DFT results

YBO3 (R-3c) was studied in r2SCAN+rVV10, where its computed minimum direct band gap equals 5.80 eV.
Within r2SCAN meta-GGA, K₂Bi₂Ta₂WO₁₂ (#148) is found to have an average volume per atom of 12.8 Å³ per atom.
PbLaAgCl₆ (#143) was studied in r2SCAN+rVV10, where its net spin moment equals 0.00 μ_B/atom.
ordered Sn₀.₅Ge₀.₅S (#31) was studied in optB86b-vdW, where its net spin moment equals 0.00 μ_B/atom.
Y2Ir2C (Pmmm) was studied in r2SCAN+rVV10, where its average volume per atom equals 17.9 Å³ per atom.
Within r2SCAN meta-GGA, Li₆AgSi₂ (#164) is found to have an average volume per atom of 14.8 Å³ per atom.
Within r2SCAN, from the optical spectrum, Ca₃Pt (#182) is found to have a plasma frequency ωp of the free electrons of 1.77 eV.
Within phonons alone in r2SCAN, at 300 K, NaHg₂ (#191) is found to have a r2SCAN electron mean free path at 300 K of 6.6 nm.
Sc₃CoC₄ (#71) was studied in r2SCAN meta-GGA, where its average volume per atom equals 11.0 Å³ per atom. In experiments on Sc3CoC4 (Immm), the volume is 11.11 Å³/atom (293 K, diffraction).
NbO₂I (#11) was studied in r2SCAN+rVV10, where its net spin moment equals 0.00 μ_B/atom.
Within isotropic Eliashberg theory in PBEsol, ThGa₂ (#141) is found to have a Tc (isotropic Migdal–Eliashberg) of 0.0 K. Measurements on ThGa2 (I41/amd) find a superconducting temperature of 2.56 K (Cc type, tetragonal).
KSn₂S₄ (#166) was studied in r2SCAN+rVV10, where its net spin moment equals 0.00 μ_B/atom.
Hg3Se2Cl2 (I213) was studied in r2SCAN meta-GGA, where its high-frequency dielectric constant equals 5.32, its lowest optical phonon frequency at Γ equals 21 cm⁻¹, its frequency of the highest optical mode at the Γ point (LO–TO splitting included) equals 222 cm⁻¹ and its average frequency ω_avg of the polar lattice vibrations equals 45 cm⁻¹.
Within r2SCAN+rVV10, KBe₂Br₃Cl₂ (#8) is found to have an average volume per atom of 24.9 Å³ per atom.
alpha-gallium germanium telluride was studied in HSE06 hybrid DFT, where its Heyd–Scuseria–Ernzerhof (HSE06) energy gap Eg equals 0.54 eV.
Hf3Se2Br6 (P2/m) was studied in rev-vdW-DF2, where its crystallographic density Dx equals 6.46 g cm⁻³, its energy relative to competing phases equals 101 meV/atom and its density of states at the Fermi energy equals 0.34 per eV per atom.